{"compound": "Ta3V2N5", "space_group": "Amm2", "method": "DFT-r2SCAN", "density of states within about 0.2 eV of the Fermi energy [states/eV per atom]": 0.069}
{"compound": "TiS2", "space_group": "P-3m1", "method": "DFT-PBEsol", "density of states within about 0.2 eV of the Fermi energy [states/eV per atom]": 0.195, "average Fermi velocity [10⁵ m/s]": 3.495}
{"compound": "CuAlH4", "space_group": "No. 65", "method": "r²SCAN+rVV10", "density of states within about 0.2 eV of the Fermi energy [states/eV per atom]": 0.015}
{"compound": "B1 CrN", "method": "DFT-PBE", "remark": "not the ground state", "density of states within about 0.2 eV of the Fermi energy [states/eV per atom]": 1.217, "average Fermi velocity [10⁵ m/s]": 2.336, "spin polarization near the Fermi level [%]": 63.11, "highest spin moment of any atom [Bohr magnetons]": 1.958, "experimental value": "ordered moment = 2.4 μB (for Cr, in the orthorhombic phase below the Néel point, by neutron diffraction)"}
{"compound": "GaSn2", "space_group": "Fm-3m", "method": "DFT-PBEsol", "remark": "doubtful", "density of states within about 0.2 eV of the Fermi energy [states/eV per atom]": 0.631, "average Fermi velocity [10⁵ m/s]": 9.691}
{"compound": "TaNb4N5", "space_group": "No. 166", "system": "at 16 GPa", "method": "r²SCAN+rVV10", "density of states within about 0.2 eV of the Fermi energy [states/eV per atom]": 0.442}
{"compound": "Pb2FeNbO6", "space_group": "No. 123", "method": "DFT-PBEsol", "density of states within about 0.2 eV of the Fermi energy [states/eV per atom]": 0.326, "spin polarization near the Fermi level [%]": -48.32, "highest spin moment of any atom [Bohr magnetons]": 2.940, "experimental value": "PbFe0.5Nb0.5O3 (alloy, rhombohedral perovskite, R3): ordered moment = 2.55 μB (polycrystal, for Fe, 4.2 K, neutron diffraction)"}
{"compound": "Au2AgSn", "space_group": "No. 187", "method": "DFT-PBE", "density of states within about 0.2 eV of the Fermi energy [states/eV per atom]": 0.313, "average Fermi velocity [10⁵ m/s]": 11.10}
{"compound": "ZnHgSe2", "space_group": "No. 187", "method": "DFT (LDA)", "remark": "doubtful", "density of states within about 0.2 eV of the Fermi energy [states/eV per atom]": 0.282}
{"compound": "TaW3C2N2", "space_group": "Pmm2", "system": "+2% biaxial strain in the (001) plane", "method": "DFT-PBE", "density of states within about 0.2 eV of the Fermi energy [states/eV per atom]": 0.226}
{"compound": "ThRh2Si2", "space_group": "No. 139", "system": "+2.4% biaxial strain in the (100) plane, other dimensions held", "method": "DFT-PBEsol", "density of states within about 0.2 eV of the Fermi energy [states/eV per atom]": 0.556, "energy relative to the unstrained structure [meV atom⁻¹]": 23.37, "average in-plane normal stress (+ tensile, − compressive) [GPa]": 8.713}
{"compound": "La2PbSnO6", "space_group": "P4/mmm", "method": "DFT-PBEsol", "remark": "doubtful: the average over energy may be far from the value at the Fermi level itself, and can even change the other way", "density of states within about 0.2 eV of the Fermi energy [states/eV per atom]": 1.473}
{"compound": "LaB6", "space_group": "No. 221", "system": "on the lattice of YB6", "method": "DFT-PBEsol", "density of states within about 0.2 eV of the Fermi energy [states/eV per atom]": 0.121, "shear modulus (VRH average) [GPa]": 148.2, "Young's modulus (Voigt–Reuss–Hill average) [GPa]": 359.9, "elastic stiffness constant C11 [GPa]": 545.3, "elastic stiffness constant C12 [GPa]": 42.56, "elastic stiffness constant C44 [GPa]": 102.5, "experimental value": "unstrained LaB6 (Pm-3m): Young's modulus = 400 GPa, C11 = 474 GPa (single crystal, 200 K, ultrasonic), C12 = 18 GPa (single crystal, 200 K, ultrasonic), C44 = 90.1 GPa (single crystal, 300 K, sound velocity)"}
{"compound": "LaNiGa2", "space_group": "No. 65", "system": "+3.6% uniaxial strain along [010], other dimensions held", "method": "DFT-PBE", "density of states within about 0.2 eV of the Fermi energy [states/eV per atom]": 0.716, "energy relative to the unstrained structure [meV atom⁻¹]": 11.93, "applied uniaxial stress (σ > 0 for tension) [GPa]": 5.231}
{"compound": "LiScFe2O4", "space_group": "P4/mmm", "system": "at 8 GPa", "method": "DFT-r2SCAN", "density of states within about 0.2 eV of the Fermi energy [states/eV per atom]": 0.281, "spin polarization near the Fermi level [%]": -53.80, "highest spin moment of any atom [Bohr magnetons]": 3.040}
{"compound": "NbRu", "space_group": "P4/mmm", "method": "DFT-PBEsol", "density of states within about 0.2 eV of the Fermi energy [states/eV per atom]": 1.160, "average Fermi velocity [10⁵ m/s]": 4.564, "shear modulus (VRH average) [GPa]": 57.80, "Young's modulus (Voigt–Reuss–Hill average) [GPa]": 161.2, "elastic stiffness constant C11 [GPa]": 331.1, "elastic stiffness constant C12 [GPa]": 223.3}